{"compound": "Ni₄VO₅", "space_group": "I4/m, tetragonal", "system": "temperature: 300", "method": "Boltzmann equation in r²SCAN+U", "remark": "without scattering by spins", "κ_l,avg at T = 300 K from r²SCAN+U [W/(m K)]": 21.3, "lattice thermal conductivity along the least conductive direction at 300 K (BTE, r2SCAN+U) [W/(m K)]": 21.22, "ratio of κ_ph along the most conductive direction to that along the least conductive (300 K, Boltzmann equation, r²SCAN+U)": 1.01}
{"compound": "Cr₅C₄N", "space_group": "Amm2, orthorhombic", "method": "GGA-PBEsol", "cell volume per atom [A^3/atom]": 8.0}
{"compound": "β-tricadmium tellurate", "method": "a fit to the RPA's screening (on r²SCAN's bands)", "inverse range of the dielectric screening [Å⁻¹]": 1.40}
{"compound": "TaS₂ (tantalum disulphide)", "space_group": "P6₃/mmc, hexagonal", "method": "r²SCAN", "cell volume per atom [A^3/atom]": 20.5, "lab value": "volume = 19.18 Å³/atom (diffraction)"}